orthorhombic AlAs2GaIn2P2 (Ima2, orthorhombic)
functional: B3LYP
remark: doubtful: it includes the strain energy of another functional's geometry
energy relative to the ordered P2 structure: 5.804 meV/atom

monoclinic barium strontium titanium oxide Ba2SrTi3O9 (Cm, monoclinic), +4.5% shear deformation between [001] and [100]
functional: TPSS
calculated minimum direct energy gap: 2.501 eV

monoclinic Al4As3In2N3 (Cm, monoclinic)
functional: DFT-LDA
DOS near EF (about ±0.4 eV): 0.093 states/eV per atom

monoclinic cesium potassium silver carbide CsK2Ag3C6 (C2/m, monoclinic)
functional: vdW-DF
remark: doubtful: it includes the strain energy of another functional's geometry
ΔEf: 0.17 eV atom⁻¹

hexagonal indium boride InB2 (P6/mmm, hexagonal)
functional: DFT-LDA
DOS near EF (about ±0.2 eV): 0.242 states/eV per atom
average Fermi velocity: 13.15 10⁵ m/s

trigonal sodium iron aluminum hydride NaFeAlH6 (P312, trigonal)
functional: DFT (PBEsol)
remark: doubtful
hole conductivity effective mass (directional harmonic mean): 7.487 m₀

tetragonal manganese iron hafnium silicide MnFeHfSi2 (I-4m2, tetragonal)
functional: PET-OMat-S (machine-learned potential)
B0: 171 GPa

orthorhombic iridium germanide IrGe (Pnma, orthorhombic)
functional: MACE-MPA-0 (machine-learned potential)
mean atomic volume: 15.9 Å³/atom
expt.: volume = 15.37 Å³/atom (diffraction)

15R-zinc monosulfide (R3m, rhombohedral), +0.75% uniaxial deformation along [0001]
functional: HSE06 hybrid DFT
calculated E_gap: 3.30 eV
expt.: unstrained ZnS (sphalerite, F-43m): band gap = 3.6 eV

monoclinic ditantalum pentoxide (Ta2O5) (C2/m, monoclinic), +2.4% uniaxial deformation along [001]
functional: evGW@r2SCAN
calculated minimum direct energy gap: 6.247 eV
expt.: unstrained Ta2O5 (Amm2): band gap = 4.0 eV (powder, diffuse reflectance)

tetragonal As6Ba4BiMg8Sn (I-42m, tetragonal)
functional: r2SCAN meta-GGA
ΔEf: -0.75 eV atom⁻¹

LaFeGa5 (P4/mmm), on the lattice of UFeGa5
functional: DFT (PBEsol)
mean nearest-neighbour distance: 2.579 Å
average distance from the La site to its 14 nearest neighbors: 3.007 Å

orthorhombic carbon bisulfide (CS2) (Cmce, orthorhombic), pressurized to 4 GPa
functional: PET-OMAD-S+D3(BJ) (machine-learned potential)
lowest ω_opt(Γ) (< 0 if imaginary): 69.71 cm-1

monoclinic Br2ISi (C2/m, monoclinic)
functional: r2SCAN+D3(BJ)
ΔEf: -0.92 eV atom⁻¹

Co2Ni2AgAl5 (P2/m), at 4 GPa
functional: SevenNet-0 (machine-learned potential)
mean atomic volume: 12.5 Å³/atom

trigonal Ba2BrI3 (P-3m1, trigonal)
functional: HSE06 hybrid DFT
remark: doubtful: two programs disagree under PBEsol
calculated E_gap: 3.62 eV

rhombohedral Cl6Ge2LiNa (R3, rhombohedral)
functional: DFT (PBEsol)
ΔEf: -1.23 eV atom⁻¹

orthorhombic Ag2CdHfSSe3 (Amm2, orthorhombic)
functional: DFT (PBEsol)
mean atomic volume: 26.1 Å³/atom

hexagonal scandium indium gallium nitride Sc4InGaN2 (P-6m2, hexagonal)
functional: DFT (PBEsol)
lowest ω_opt(Γ) (< 0 if imaginary): 71.58 cm-1

orthorhombic GePdRu3Si2Zr2 (Amm2, orthorhombic)
functional: WC
calculated E_gap: 0.00 eV

monoclinic Ga2S5Sb2Se (C2, monoclinic)
functional: DFT (PBEsol)
calculated E_gap: 0.93 eV

tetragonal Sc-Ir-Co compound Sc6IrCo (I4/mmm, tetragonal)
functional: PET-OMat-S (machine-learned potential)
stiffness matrix element C44: 43.61 GPa
Poisson's ratio (Hill): 0.288
longitudinal sound velocity vl (polycrystalline): 4.702 km/s
shear sound speed (polycrystalline): 2.566 km/s
Debye temperature from elastic wave velocities: 310.0 K

triclinic lead tin sulfide Pb3SnS4 (P-1, triclinic), C2/m chemical order, 42% hetero-pairs
functional: HSE06 hybrid DFT
calculated E_gap: 0.54 eV

monoclinic Ge2O7PbTi (C2, monoclinic)
functional: r2SCAN meta-GGA
remark: doubtful
effective mass of electrons: 3.12 m₀

trigonal Ti-Ru-Ir-Al compound Ti3Ru4Ir2Al3 (P-3m1, trigonal)
functional: MACE-MPA-0 (machine-learned potential)
B0: 238 GPa

AsInPbCl6 (P312)
functional: r2SCAN meta-GGA
mean atomic volume: 31.7 Å³/atom

monoclinic Ag2MgSSnTe3 (Cc, monoclinic)
functional: WC
remark: doubtful: the gap is so narrow that the bands may be crossed or inverted
calculated E_gap: 0.09 eV

MnFe5Ga4 (P4/mmm)
functional: OFR2
DOS near EF (about ±0.2 eV): 1.068 states/eV per atom
near-EF spin polarization: -31.82 %
maximum local spin moment: 2.282 Bohr magnetons

tetragonal bismuth gallium aluminum nitride BiGa2AlN4 (I-4, tetragonal)
functional: r2SCAN meta-GGA
effective mass of electrons: 0.54 m₀

monoclinic zirconium tungsten carbide Zr3W3C5 (Cm, monoclinic), (001) plane strained biaxially by +1%
functional: PET-MAD-S 1.6 (machine-learned potential)
mean atomic volume: 12.7 Å³/atom

monoclinic hafnium molybdenum carbide Hf5MoC6 (C2/m, monoclinic)
functional: PET-OMAD-S (machine-learned potential)
lowest ω_opt(Γ) (< 0 if imaginary): 129.2 cm-1

cubic Li-Ag compound LiAg3 (Pm-3m, cubic)
functional: DFT (PBEsol)
Poisson's ratio (Hill): 0.341
longitudinal sound velocity vl (polycrystalline): 3.837 km/s
shear sound speed (polycrystalline): 1.883 km/s
Debye temperature from elastic wave velocities: 250.3 K